With HSE06 hybrid DFT, we obtain for ordered Mg0.75Hg0.25S0.75Se0.25 (space group Cm) a cell volume per atom of 24 Å³/atom. Calculations on antiperovskite Ba3SnO (space group Pm-3m) with DFT (PBEsol) yield a cell volume per atom of 31 Å³/atom. When it is measured, the volume is 32.34 Å³/atom (diffraction). With SevenNet-0 (machine-learned potential), we obtain for Mo3Cr (space group Immm) a cell volume per atom of 15 Å³/atom. With DFT (PBEsol), we obtain for Zr2TiSn (space group P4/mmm) a N(E) within ~0.4 eV of EF of 1.226 states/eV per atom and an ω_max(Γ) of the simulation cell of 223.1 1/cm. With r2SCAN meta-GGA, we obtain for Ba3In2As3P (space group C2) (at 3 GPa) (remark: without LO-TO splitting) a highest optical phonon frequency at Γ of 319 1/cm. Calculations on LaYSb2B2N2 (space group P4mm) with r2SCAN meta-GGA yield a density of 5.653 g cm⁻³, a nearest-neighbor distance averaged over all atoms of 1.979 Å, a cell length a of 4.197 Å, a unit cell dimension c of 8.688 Å and a mean bond length between the Sb site and its 4 nearest neighbours of 2.968 Å. Calculations on YZrF6 (space group Fm-3m) with vdW-DF-cx yield a cell volume per atom of 20 Å³/atom. With DFT (PBEsol), we obtain for VMoP2 (space group Pmc21) (remark: without LO-TO splitting) a highest optical phonon frequency at Γ of 426 1/cm. Calculations on Sn5Pb3Si2 (space group Cm) (using the Sn5Ge3Si2 cell parameters) with HSE06 hybrid DFT yield a N(E) within ~0.2 eV of EF of 0.021 states/eV per atom. Calculations on TiMoS2Te2 (space group P-6m2) with PBEsol+DMFT yield a calculated energy gap of 0.0 eV. Calculations on Ag10InSn (space group C2/m) with r2SCAN meta-GGA yield a cell volume per atom of 18 Å³/atom. With r²SCAN+D4, we obtain for ordered Rb3AuI0.5Br1.5 (space group C2) a mean electronic dielectric constant ε∞ of 2.807 and a mean long-wavelength refractive index of 1.675.